Calculated properties

Crystal; Space group; System; Method; Remark; Result; observed
HfSiTe (hafnium silicon telluride); P4/nmm; -; r²SCAN+rVV10; -; calculated band gap 0.00 eV; -
KBa7Fe2Ti3Nb3O24; R3m; -; r²SCAN+U; -; net magnetic moment 0.00 μB/atom; -
Li4Bi3; Pmmm; -; DFT (r2SCAN); -; "ratio of the second-greatest to the greatest of the three principal plasma energies 0.53; share of sunlight that a flat surface absorbs 31 %; transmittance of daylight through a film 10 nm thick 42 %; plasmonic quality −ε1/ε2 at 633 nm 1.27; reflectance at 633 nm 63 %; contrast of the reflectance between polarisations at 633 nm 69 points"; -
ZnInGeN3; C2221; -; r²SCAN+rVV10; -; net magnetic moment 0.00 μB/atom; -
Sc2MgTiB4N2; R-3m; -; DFT (r2SCAN); -; "shear modulus 138 GPa; Young's modulus 332 GPa"; -
BiCoNbO5; Pbam; -; r²SCAN+U; -; density 6.94 g/cm³; -
pyrochlore neodymium tin oxide; -; -; DFT (r2SCAN); -; "change of the mean refractive index with pressure -1.77 10⁻³ per GPa; largest stress-optic coefficient 4.23 per TPa; largest acousto-optic figure of merit for longitudinal sound 1.42 10⁻¹⁵ s³/kg; largest Brillouin figure n⁷p²/ρv 20.1 10⁻⁹ m² s/kg"; -
AgMg2GaSe4; I-42m; -; Boltzmann equation in r²SCAN+rVV10; -; "share of the lattice thermal conductivity that is tunnelling between modes at 300 K by the Boltzmann equation in r2SCAN 4.04 %; ratio of the best direction's lattice thermal conductivity to the worst's at 300 K by the Boltzmann equation in r2SCAN 1.07; lattice thermal conductivity in its worst direction at 300 K by the Boltzmann equation in r2SCAN 2.27 W/(m K); mean width of the phonons, as a share of their frequency, at 300 K by the Boltzmann equation in r2SCAN 1.98 %; mean lattice thermal conductivity in r2SCAN with dispersion forces at 300 K 2.4 W/(m K)"; -
Li2MgGa4; P63/mmc; -; r²SCAN, from the optical spectrum; -; plasma energy of the free electrons 4.15 eV; -
cubic lanthanum sesquioxide; -; -; hybrid DFT (HSE06); -; formation energy -3.53 eV/atom; La2O3 (A-type (hexagonal), P-3m1): formation enthalpy -1793 kJ/mol (298.15 K, combustion calorimetry)
Tl2Sb2O(AsO4)2 (012); P21/c; -; DFT (r2SCAN); -; surface energy 0.19 J/m2; -
LiMgTiWO6; R3; -; G0W0 from r²SCAN; -; "narrowing of the bands at the Fermi level by G0W0 from r2SCAN 9 %; occupied bandwidth by G0W0 from r2SCAN 0.48 eV; quasiparticle weight Z at the Fermi level by G0W0 from r2SCAN 0.52"; -
RuB; P-6m2; (20-21) surface; DFT (r2SCAN); -; surface energy 3.08 J/m2; -
In4Ga3N7; P31; temperature: 600, bands: hse06, carriers: holes, doping: 19; strained cells' stresses (r²SCAN); -; longitudinal modulus, as AMSET was given it 259 GPa; -
GeTe (germanium(II) telluride); P213; -; hybrid DFT (HSE06); -; calculated band gap 1.09 eV; GeTe (distorted rock salt, R3m): band gap 0.6 eV
SnTe; R3m; -; hybrid DFT (HSE06); -; calculated band gap 0.34 eV; SnTe (NaCl type, Fm-3m): band gap 0.3 eV
ScHfNb4; P-3m1; -; DFT-PBEsol; -; calculated band gap 0.00 eV; -
Mn3FeGe4; R3; -; DFT (r2SCAN); -; "density 7.80 g/cm³; energy above competing phases 118 meV/atom; cohesive energy 3.76 eV/atom; states at Fermi level 0.48 per eV per atom"; -
Ba2Ta3Nb12O32; R3; -; DFT (r2SCAN); the magnetic order is undecided; net magnetic moment 0.02 μB/atom; -
BaInH5; Pna21; -; hybrid DFT (HSE06); -; formation energy -0.17 eV/atom; -
ReRuSi2; Fm-3m; -; a learned potential, on a structure that the potential relaxed and DFT didn't; -; "volume by a learned potential, on a structure that it relaxed and DFT didn't 12.68 Å³ per atom; formation energy by a learned potential, on a structure that it relaxed and DFT didn't -0.343 eV per atom; energy above rivals by a learned potential, on a structure that it relaxed and DFT didn't 141 meV per atom"; -
spinel LiTi2O4; -; -; DFT (r2SCAN); -; bulk modulus 140 GPa; -
MnZrF6 (manganese hexafluorozirconate); R-3; -; r²SCAN+U+rVV10; -; formation energy -3.62 eV/atom; -
LiIn2S4; Fd-3m; -; r²SCAN+rVV10; -; "largest atomic moment 0.18 μB; magnetisation 0.08 T; size of the spin polarisation at Fermi level 71 %; lead of parallel spins over the best other order 5 meV per magnetic atom"; -
MoO2 (molybdenum(IV) oxide); P63/mmc; -; r²SCAN+rVV10; -; formation energy -2.07 eV/atom; MoO2 (P21/c): formation enthalpy -589.5 kJ/mol, or -2.0366 eV/atom (298 K)
SrSnIr2O6 (001); C2/m; -; DFT (r2SCAN); -; ionization energy 1.58 eV; -
Dy6SbO12; R-3; -; r²SCAN with the gap of HSE06, with independent particles; -; "film's extinction coefficient k at 193 nm 0.18; film's refractive index n at 193 nm 2.28"; -
Bi2Al4O9; Pbam; -; DFT (r2SCAN); -; bulk modulus 122 GPa; bulk modulus 122 GPa (synchrotron powder XRD in diamond anvil cell)
HfSnO3; R3m; -; HSE06, on the structure from r²SCAN; -; electronic permittivity in HSE06 4.94; -
TiTa2B3; Cmcm; -; r²SCAN+D4; -; formation energy -0.94 eV/atom; -
Hf2ReB2; P4/mbm; -; DFT (r2SCAN); -; volume 13.0 Å³/atom; -
Sc3HfN4; C2/m; -; DFT (r2SCAN); -; "shear modulus 180 GPa; Young's modulus 428 GPa"; -